With MACE-MPA-0 (machine-learned potential), we obtain for Pd6ScSb [P4/mmm, tetragonal] a volume of 16 Å³/atom. Calculations on RuIrCa [Imma, orthorhombic] with GGA-PBEsol yield a volume of 17 Å³/atom. With GGA-PBEsol, we obtain for V6GeAs [Pm-3, cubic] a volume of 13 Å³/atom. With r²SCAN, we obtain for AuAg3Pd4Pt [Imm2, orthorhombic] a volume of 16 Å³/atom. Calculations on AlMnB [P2/m, monoclinic] with GGA-PBEsol yield a volume of 11 Å³/atom. With r²SCAN, we obtain for ordered Mg0.5Hg0.5Se [Pna2_1, orthorhombic] a volume of 28 Å³/atom. With r2SCAN+rVV10, we obtain for Ti2NbNi3Cu3Al3 [Imm2] a volume of 13 Å³/atom. With GGA-PBEsol, we obtain for Nb12Ga6BC5 [P-31m] a volume of 14 Å³/atom. Calculations on actinium oxybromide (AcOBr) [P4/nmm, tetragonal] with r²SCAN yield a volume of 23 Å³/atom. In experiments on AcOBr (P4/nmm), the volume is 22.62 Å³/atom (diffraction). With SevenNet-l3i5 (machine-learned potential), we obtain for Ti5ZrGe3 [Amm2, orthorhombic] a volume of 17 Å³/atom. Calculations on Zn3S2Te [P3m1, trigonal] with GGA-PBEsol yield a volume of 22 Å³/atom. With r²SCAN, we obtain for Al3Ag4 [R3, rhombohedral] a volume of 16 Å³/atom. Calculations on barium nitride hydride (Ba2NH) [P-3m1, trigonal] with PET-OMAD-S (machine-learned potential) yield a volume of 22 Å³/atom. In the lab, Ba2NH (R-3m) shows a volume of 23.97 Å³/atom (293 K, diffraction). With PET-OMat-S (machine-learned potential), we obtain for Al2Co2Ti [R3m, rhombohedral] a volume of 13 Å³/atom. Calculations on Ti3Hf2Sc3N8 [C2/m, monoclinic] with GGA-PBEsol yield a volume of 11 Å³/atom. Calculations on InAlPSb [P3m1] with GGA-PBEsol yield a volume of 27 Å³/atom.